First-principles data

Q: What does r2SCAN give for CoBr2 (P-3m1)?
A: The calculated least direct gap is 1.59 eV.
In the lab, CoBr2 (P-3m1) shows a band gap of 3.0 eV (film, 1 layer, scanning tunnelling spectroscopy).

Task: estimate the HSE06 result for Ca9Sb2As4O2 (I4/m).
Answer: calculated least direct gap 1.92 eV